Calculated properties

Compound & Symmetry & System & measured & Functional & Remark & Result \\
\hline
SrPtAuIn & R3m, #160 & - & - & PBEsol & - & DOS near E$_F$ (about ±0.2 eV) 0.430 states/eV per atom; mean magnitude of the group velocity on the Fermi surface 7.428 10⁵ m/s; G$_{VRH}$ 26.83 GPa; E$_{Hill}$ 70.20 GPa; elastic modulus C$_{11}$ 138.5 GPa; elastic modulus C$_{12}$ 77.47 GPa \\
MgTiPdIn & F-43m, #216 & - & - & OFR2 & - & DOS near E$_F$ (about ±0.2 eV) 0.523 states/eV per atom; mean magnitude of the group velocity on the Fermi surface 3.888 10⁵ m/s \\
La$_2$InCd & P4/mmm, #123 & - & - & r²SCAN & without LO-TO splitting & highest-frequency Γ mode without LO–TO splitting 102 cm⁻¹ \\
BaZrN$_2$ & P4/nmm, #129 & 8 GPa & BaZrN2 (P4/nmm) at ambient pressure: band gap = 1.97 eV (polycrystal, optical absorption edge) & HSE06 & - & computed energy band gap 2.0 eV \\
As$_3$S$_3$O$_2$ & I4/mmm, #139 & - & - & rVV10 & - & formation energy from the elements -0.5 eV per atom \\
AuZn$_5$ & P-62m, #189 & (0001) biaxial strain, ε$_∥$ = -1.5%, ε$_⊥$ = 0 & - & PBEsol & - & DOS near E$_F$ (about ±0.2 eV) 0.184 states/eV per atom; energy relative to the unstrained structure 5.733 meV per atom; mean biaxial stress (tension positive) -4.371 GPa \\
RbCa$_2$Cl$_5$ & Immm, #71 & 1.5 GPa & - & PBEsol & - & computed energy band gap 4.6 eV \\
CsLuSe$_2$ & P6$_3$/mmc, #194 & keeping the CsLuS$_2$ lattice & - & PBEsol & - & softest optical mode frequency at q = 0 (negative if unstable) 40.19 cm⁻¹; average high-frequency dielectric constant 6.625; n$_∞$ (orientational average) 2.574; refractive index difference n$_e$ − n$_o$ -0.180 \\
TaSiP & P4/nmm & on the lattice of TaSiAs & - & PBEsol & - & ρ(300 K) 48 μΩ cm \\
Ti2MoSn & Cmcm & - & - & PBEsol & - & bulk modulus B$_0$ 154 GPa \\
InGa$_2$AlN$_2$As$_2$ & Cm, #8 & - & - & SevenNet-0 (machine-learned potential) & doubtful: it relaxed to a cell whose proportions differ from the given one's by over 8%; without LO-TO splitting & highest-frequency Γ mode without LO–TO splitting 578 cm⁻¹ \\
Mg$_3$Zr$_2$TiN$_6$ & C2/m, #12 & - & - & PET-OMAD-S (machine-learned potential) & - & speed of sound (shear waves, polycrystal) 5.180 km/s; elastic Debye temperature θ$_D$ 772.1 K \\
Ca$_2$Zn$_3$Se$_5$ & R3m, #160 & - & - & r²SCAN & - & formation energy from the elements -1.2 eV per atom \\
SrCaCd$_2$Sn$_2$ & P3m1, #156 & keeping the SrCaZn$_2$Sn$_2$ lattice & - & PBEsol & - & softest optical mode frequency at q = 0 (negative if unstable) 80.43 cm⁻¹ \\
Ag$_2$CdGeTe$_4$ & I-42m, #121 & - & - & PET-MAD-S 1.6+D3(BJ) (machine-learned potential) & - & volume per atom 32 A^3/atom \\
ZrAl3-type Pd$_3$In & I4/mmm, #139 & uniaxial strain ε = +1% along [001] & - & r²SCAN & - & mean transverse strain ε$_{trans}$ -0.433 % \\
Ba$_2$SrNAs & P4/mmm, #123 & - & - & HISS+SOC & - & CBM effective mass 0.21 mₑ \\
Ga$_4$S$_4$TeSe & Imm2, #44 & - & - & HSE06 & - & computed energy band gap 3.1 eV \\
Be2Zn3Se4Te & R3m & - & - & PBEsol & without LO-TO splitting & highest-frequency Γ mode without LO–TO splitting 541 cm⁻¹ \\
HfSnS3Se & Cm & - & - & rVV10 & doubtful: it relaxed to a cell whose proportions differ from the given one's by over 8% & computed energy band gap 0.6 eV \\
AgGa$_2$SbTe$_2$ & I-4m2, #119 & keeping the AgGa$_2$AsTe$_2$ lattice & - & LDA & without LO-TO splitting & highest-frequency Γ mode without LO–TO splitting 247 cm⁻¹ \\
LiRuF$_6$ & P312, #149 & - & - & SevenNet-l3i5+D3(BJ) (machine-learned potential) & - & formation energy from the elements -2.1 eV per atom \\
BaSrLa$_4$Cd$_2$O$_{10}$ & I422, #97 & keeping the BaSrLa$_4$Zn$_2$O$_{10}$ lattice & - & HSE06 & - & computed energy band gap 4.3 eV \\
L12 TaIr$_3$ & - & - & - & PET-OMat-S (machine-learned potential) & - & formation energy from the elements -0.7 eV per atom \\